compound	space group	case	method	remark	result	experimental value
AgInSeTe	No. 160	-	r2SCAN+D3(BJ)	doubtful: it includes the strain energy of another functional's geometry	formation energy per atom -0.36 eV atom⁻¹	-
Sr2ZnO2Br2	No. 12	(100) in-plane biaxial strain of +1%, no out-of-plane cell relaxation	DFT-LDA	-	energy difference ΔE with respect to the unstrained lattice 1.461 meV/atom; average in-plane stress (tensile positive) 1.120 GPa	-
HfSiC2	No. 186	pressure: 2.5 GPa	DFT (PBEsol)	without LO-TO splitting	top zone-centre optical mode 852 cm⁻¹	-
chalcopyrite zinc tin diphosphide	No. 122	+2% equibiaxial strain in (001)	hybrid DFT (HSE06)	-	theoretical bandgap 1.55 eV	ZnSnP2 (chalcopyrite, I-42d): band gap = 1.45 eV (300 K, direct, undoped)
ordered In0.8Al0.2Sb	No. 160	-	hybrid DFT (HSE06)	-	V/N 33.9 A^3/atom	-
wurtzite-stannite Cu2CdSiSe4	-	uniaxial [100] strain of -1%	DFT (PBEsol)	-	lowest ω_opt(Γ) (< 0 if imaginary) 38.61 cm⁻¹	-
NiCuSb2	No. 164	-	HSEsol	-	V/N 17.7 A^3/atom	volume = 18.26 Å³/atom (diffraction)
Na2LaScSeS3	No. 6	+2% equibiaxial strain in (010)	DFT (PBEsol)	-	theoretical bandgap 1.81 eV	-
InB4AsSb4	No. 160	-	DFT (PBEsol)	-	formation energy per atom 0.33 eV atom⁻¹	-
TaAg2Cu3	P4mm	at 8 GPa	TM	doubtful: the cell isn't fully relaxed	V/N 13.6 A^3/atom	-
CaSnWO6	No. 149	-	DFT (PBEsol)	-	lowest ω_opt(Γ) (< 0 if imaginary) 62.78 cm⁻¹; ε_∞ (isotropic average) 4.478; mean long-wavelength refractive index 2.116; signed birefringence (n_ε − n_ω) -0.362	-
CaAgSeCl	No. 166	-	HSE06+D3	without LO-TO splitting	top zone-centre optical mode 259 cm⁻¹	-
Sc6GaN7	No. 139	-	DFT (r2SCAN)	-	m_e* 0.25 mₑ	-
IrCu3	No. 221	-	DFT (PBEsol)	-	average Fermi velocity 3.672 10⁵ m/s; G_H 66.65 GPa; VRH-averaged elastic modulus E 181.5 GPa; C11 257.0 GPa; C12 199.4 GPa; C44 115.6 GPa	-
BeZn2SeTe2	No. 186	using the BeZn2STe2 cell parameters	MACE-MPA-0 (machine-learned potential)	-	lowest ω_opt(Γ) (< 0 if imaginary) 23.32 cm⁻¹	-
Ba3GaO	No. 221	using the Ca3GaO cell parameters	optB88-vdW	-	density of states within about 0.2 eV of the Fermi energy 0.758 states/eV per atom	-
Mo2GaC MAX phase	-	uniaxial [1-100] strain of +2%	hybrid DFT (HSE06)	-	V/N 13.2 A^3/atom	-
α-plumbic oxide	No. 60	-	HSE12	-	theoretical bandgap 0.48 eV	PbO2 (β, P42/mnm): optical gap = 1.7 eV
Al3PAs2	No. 119	pressure: 1 GPa	hybrid DFT (HSE06)	-	theoretical bandgap 2.11 eV	-
TaAuAl	No. 189	-	SevenNet-0 (machine-learned potential)	-	G_H 17.28 GPa; VRH-averaged elastic modulus E 49.84 GPa; C11 176.4 GPa; C12 155.5 GPa; C13 131.7 GPa; C33 142.8 GPa	-
KRb3Zn2Se4	No. 8	-	DFT (PBEsol)	doubtful	harmonic average of the effective mass of holes over crystal directions 1.491 mₑ	-
Be2SSe	P-4m2	+1.6% uniaxial strain along [110]	PBEsol on HSE06 bands+SOC	doubtful	isotropically averaged electron mobility μ_e at 300 K 589.7 cm²/(V s); longitudinal electron mobility (parallel to stress, 300 K) 565.5 cm²/(V s); mean transverse electron mobility (⊥ to the loading axis, 300 K) 601.9 cm²/(V s); μ_p at 300 K (isotropic average) 230.0 cm²/(V s); μ_h along the stress axis at 300 K 226.7 cm²/(V s); 300 K mobility of holes averaged over directions perpendicular to the stress 231.7 cm²/(V s)	-
IrCo4	No. 166	-	hybrid DFT (HSE06)	-	theoretical bandgap 0.00 eV	-
Pt2Fe7	P-31m	-	EAM (force field)	doubtful: the cell is unstable against strain in DFT	compression modulus 146 GPa	-
ScZrIn	No. 107	-	DFT (PBEsol)	-	⟨ρλ⟩ (orientational average) 15.58 10⁻¹⁶ Ω m²; basal-plane ρλ 12.48 10⁻¹⁶ Ω m²; ρλ product along [001] 30.91 10⁻¹⁶ Ω m²; Poisson's ratio (Voigt–Reuss–Hill average) 0.293; aggregate compressional wave velocity V_P 4.743 km/s; shear sound speed (polycrystalline) 2.568 km/s	-
VO (vanadium(II) oxide)	No. 189	-	PBEsol+DMFT	-	largest paramagnetic-state d-shell local moment at long times 1.431 Bohr magnetons; largest unscreened (instantaneous) d-shell local moment 2.224 Bohr magnetons; quasiparticle mass enhancement 2.500	-
Sr2PoS	P4/mmm	-	rSCAN	-	ΔH_mix relative to SrPo (Fm-3m) and SrS (Fm-3m) 153.3 meV/atom	-
Sc4Au3In	No. 166	-1% equibiaxial strain in (10-10)	DFT (PBEsol)	-	lowest ω_opt(Γ) (< 0 if imaginary) 11.21 cm⁻¹	-
Nb4Pt	No. 12	-	DFT (PBEsol)	-	density of states within about 0.4 eV of the Fermi energy 0.841 states/eV per atom	-
BaCdO2	Pnma	-	DFT (PBEsol)	doubtful	static k value 19.0	-
Hg2MgSTe2	No. 8	-	DFT (PBEsol)	doubtful: the gap is so narrow that the bands may be crossed or inverted	theoretical smallest direct gap 0.054 eV	-
Ti4C3N	No. 123	-	hybrid DFT (HSE06)	-	theoretical bandgap 0.00 eV	-